Simulation summary

| Formula | Symmetry | System | measured | Method | Remark | Result |
|---|---|---|---|---|---|---|
| Ba4Mg2BiAsSb2 | Pm | - | - | MS0 | doubtful: it includes the strain energy of another functional's geometry | ΔHf -0.96 eV atom⁻¹ |
| cubic GaSb | No. 225 | - | - | r²SCAN+rVV10 | - | atomic volume 23.3 Å³/atom |
| tetragonal HfNb2Mo5 | No. 139 | - | - | PET-OMAD-S (machine-learned potential) | - | bulk elastic modulus 202 GPa |
| Cs2TlGaSe6 | Cm | - | - | PET-OMat-S (machine-learned potential) | - | ΔHf -0.51 eV atom⁻¹ |
| monoclinic ZrSe3 | No. 11 | +2% uniaxial strain along [010] | unstrained ZrSe3 (monoclinic quasi-1D ZrSe3, P21/m): highest zone-centre phonon = 300 cm⁻¹ (Raman scattering) | rVV10 | without LO-TO splitting | highest phonon wavenumber at q = 0 (without LO–TO splitting) 272 cm-1 |
| face-centered cubic Zn | - | - | Zn (P63/mmc): volume = 15.21 Å³/atom (diffraction) | DFT (LDA) | - | atomic volume 13.2 Å³/atom |
| orthorhombic LaTaN2O | No. 46 | - | - | optB86b-vdW | - | direction-averaged hole mass mh (harmonic mean) 1.546 m₀ |
| V3Ag | Cmmm | - | - | DFT-HSE06 | - | lowest optical phonon frequency at Γ (imaginary shown as negative) 31.58 cm-1 |
| orthorhombic Pt4AgTiCu4 | No. 47 | at 20 GPa | - | DFT-r2SCAN | without LO-TO splitting | highest phonon wavenumber at q = 0 (without LO–TO splitting) 305 cm-1 |
| half-Heusler TiPtGe | No. 216 | +2% uniaxial strain along [111] | - | PET-MAD-S 1.6+D3(BJ) (machine-learned potential) | - | elastic strain energy 4.396 meV per atom; tension-positive uniaxial stress 4.062 GPa |
| rhombohedral CsClBr6 | No. 166 | - | - | PBEsol+D3(BJ) | doubtful: it includes the strain energy of another functional's geometry | ΔHf -0.78 eV atom⁻¹ |
| La2CaNi2 | Cmmm | - | - | MACE-MPA-0 (machine-learned potential) | - | G_VRH 14.79 GPa; modulus of elasticity (Hill average) 39.19 GPa; ν_VRH 0.325; longitudinal sound velocity vl (polycrystalline) 3.240 km s⁻¹; transverse elastic wave velocity in the polycrystal 1.651 km s⁻¹; Debye temperature (elastic) 184.4 K |
| D019 YAl3 | - | - | - | DFT-r2SCAN | - | phonon-induced electrical resistivity parallel to the basal plane at 300 K 23.79 μΩ-cm; c-axis ρe-ph at 300 K 9.612 μΩ-cm; e-ph coupling constant 0.268; electron MFP at 300 K 12.29 nm |
| cubic MgCd3 | No. 221 | on the lattice of MgIn3 | - | MN12-SX | - | density of electronic states g(E) within roughly 0.2 eV on either side of the Fermi level 0.373 states/eV per atom; mean carrier speed at the Fermi energy 13.24 10⁵ m/s |
| tetragonal BeAg2TiS4 | No. 121 | - | - | DFT-r2SCAN | without LO-TO splitting | highest phonon wavenumber at q = 0 (without LO–TO splitting) 475 cm-1 |
| rhombohedral TaMo6 | No. 166 | - | - | DFT (LDA) | - | density of electronic states g(E) within roughly 0.2 eV on either side of the Fermi level 0.516 states/eV per atom |
| Rb2MgCl4 | I4/mmm | - | - | DFT-r2SCAN | - | highest Γ-point phonon frequency of the simulation cell 276.9 cm-1 |
| hexagonal Ti3Ir2Ge3 | No. 189 | - | - | optB88-vdW | - | density of electronic states g(E) within roughly 0.2 eV on either side of the Fermi level 0.746 states/eV per atom |
| cubic BeO2 | No. 205 | +1% biaxial strain in the (001) plane | - | r²SCAN+D3(BJ)-ATM | - | lowest optical phonon frequency at Γ (imaginary shown as negative) 306.1 cm-1; ⟨ε∞⟩ 3.519; isotropically averaged refractive index n(λ → ∞) 1.876 |
| bismuthinite (Bi2S3) | Pnma | +1.2% shear strain between [010] and [100] | Bi2S3 (Pnma): smallest direct gap = 1.7 eV (electrodeposited film) | optB86b-vdW | doubtful: the k-points may have missed a band edge, or a crossing of bands | calculated direct band gap 1.438 eV |
| rhombohedral TaO | No. 166 | at 4 GPa | TaO (Fm-3m) at ambient pressure: volume = 10.81 Å³/atom (diffraction) | MACE-MPA-0 (machine-learned potential) | - | atomic volume 11.3 Å³/atom |
| tetragonal Sn3Si7 | No. 119 | -0.5% biaxial strain in the (001) plane | - | DFT-PBEsol | - | density of electronic states g(E) within roughly 0.2 eV on either side of the Fermi level 0.153 states/eV per atom; elastic strain energy 0.474 meV per atom; avg. in-plane stress (+ = tension) -0.584 GPa |
| Mo2Al | P63/mmc | - | - | DFT-r2SCAN | - | density 7.947 g/cc; mean nearest-neighbor separation 2.598 angstrom; a-axis lattice constant 4.509 angstrom; lattice constant c 5.196 angstrom; mean first-shell distance at the Mo site 2.823 angstrom |
| trigonal MgCd2Te3 | No. 156 | - | - | DFT-PBEsol | without LO-TO splitting | highest phonon wavenumber at q = 0 (without LO–TO splitting) 255 cm-1 |